Calculated properties

r2SCAN+rVV10 run on orthorhombic Cs₂AgNbS₄ in Fddd finished: average volume per atom = 31.7 Å³ per atom; vs measured: volume 32.21 Å³/atom (diffraction)
r2SCAN+rVV10 run on triclinic NaLi₂BP₂O₈ in P1̄ finished: shear modulus μ = 39 GPa, elastic modulus (E) = 98 GPa
DFT-r2SCAN run on (101̄1)-oriented trigonal LiMgAlH₆ surface in P321 finished: surface energy per unit area = 0.63 J/m^2
DFT-r2SCAN run on L10 FeNi in P4/mmm finished: ρ = 8.55 g cm⁻³, decomposition energy ΔE_d (compound minus competing phases) = -7 meV atom⁻¹, crystal binding energy relative to isolated atoms = 4.75 eV atom⁻¹, density of states at the Fermi level = 0.61 per eV per atom; vs measured: FeNi (tetrataenite, P4/mmm): density 8.28 g/cm³
DFT-r2SCAN run on Ba4InSbO8 in Cmmm finished: average volume per atom = 16.6 Å³ per atom
DFT-PBEsol run on tetragonal MnCoAl₅ in P4/mmm finished: average volume per atom = 14.4 Å³ per atom
DFT-r2SCAN run on (101)-oriented orthorhombic AlAsO₃ surface in Pnma finished: surface energy per unit area = 0.30 J/m^2
DFT-r2SCAN run on diaspore-type GaO(OH), (100) surface plane finished: ionization potential = 7.77 eV
DFT-PBEsol run on (103)-oriented tetragonal Mg₂Ni₂H₅ surface in P4/mmm, spin polarisation off finished: surface energy per unit area = 0.90 J/m^2
DFT-r2SCAN run on orthorhombic Cu₂SnSe₂S in Cmc2₁ finished: ΔE_f = -0.35 eV atom⁻¹
DFT-r2SCAN run on Mn2Fe3Al3 in Immm finished: ΔE_f = -0.19 eV atom⁻¹
r2SCAN+rVV10 run on cubic K₃TaTe₄ in I4̄3m finished: ρ = 4.44 g cm⁻³, decomposition energy ΔE_d (compound minus competing phases) = 19 meV atom⁻¹, crystal binding energy relative to isolated atoms = 3.56 eV atom⁻¹
DFT-HSE06 run on orthorhombic Gd₃TaO₇ in Cmcm finished: calculated band gap = 4.83 eV
DFT-r2SCAN run on TiCuSi in Pnma, (101) surface finished: WF = 3.90 eV
AFQMC on cohesion (against r2SCAN+rVV10) run on Rb2TeSe4 in C2/m finished: AFQMC correction to the cohesive energy = -0.12 eV atom⁻¹
DFT-HSE06 run on monoclinic NiCrO₄ in P2/c finished: calculated E_g^dir = 1.77 eV, ρ = 5.05 g cm⁻³, decomposition energy ΔE_d (compound minus competing phases) = 243 meV atom⁻¹